Computed values

tetragonal Na2La2AsCl5 in I4/mmm by r²SCAN+D3(BJ) -> energy of formation -2.1 eV/atom
monoclinic Mg3La2LuN3O3 in C2/m by r²SCAN+D3(BJ) -> volume 14 Å³/atom
Sc5Co4Sb in P4/mmm, no spin by MS-PBEl -> density of states within about 0.4 eV of the Fermi level 0.521 states/eV per atom
Zr2ZnAl in P4/mmm by SOGGA -> elastic Debye temperature 351.8 K
tetragonal Nb2Fe3Al in P4/mmm by PET-OMat-S (machine-learned potential) (remark: without LO-TO splitting) -> top optical phonon 359 cm-1
monoclinic Mg2Pb5S5Se2 in Cm, uniaxial strain ∥ [010]: -3% by HLE16 -> hole mass (harmonic mean over directions) 0.380 m_e
He in Fm-3m, at 4.5 GPa by TM -> calculated band gap 18.4 eV
triclinic C8H6CrO4 in P-1 by DFT-LDA (remark: doubtful) -> mean electron mass 6.92 m_e
cubic AgW3 in Fm-3m by DFT-LDA -> density of states within about 0.2 eV of the Fermi level 1.159 states/eV per atom
triclinic C4H20Cl6Ir2O6 in P-1, uniaxial strain ∥ [100]: -1.5% by HSE06+D3 -> lattice constant a 7.021 Å, lattice constant b 7.427 Å, lattice constant c 8.644 Å, density 3.025 g/cm³, mean distance to the nearest neighbour 1.286 Å, shortest distance from C to its first shell of neighbours 1.080 Å; vs experimental value: C4H20Cl6Ir2O6 (P-1): a = 7.144, b = 7.488, c = 8.636 Å (single crystal, 100 K, single-crystal X-ray diffraction, on the paper's own axes)
cubic ScNi4Li in F-43m by DFT-LDA -> density of states within about 0.2 eV of the Fermi level 0.891 states/eV per atom
rhombohedral MoCu in R-3m by HISS -> density of states within about 0.2 eV of the Fermi level 0.560 states/eV per atom, mean Fermi velocity 7.662 10⁵ m/s
tetragonal KGeO in I4/mmm, in the RbGeO lattice by r2SCAN meta-GGA -> density of states within about 0.2 eV of the Fermi level 0.264 states/eV per atom
hexagonal Cu9InSn2 in P-6m2 by PET-OMat-S (machine-learned potential) -> shear modulus (Hill average) 14.51 GPa, Young's modulus (Hill average) 41.20 GPa, elastic constant C11 86.79 GPa, elastic constant C12 77.05 GPa, elastic constant C13 86.57 GPa, elastic constant C33 133.7 GPa
V2WSiGe5 in P1, -3.6% uniaxial strain along [010] by r2SCAN meta-GGA -> volume 14 Å³/atom
tetragonal LaScO in P4/nmm by MACE-MPA-0 (machine-learned potential) -> volume 26 Å³/atom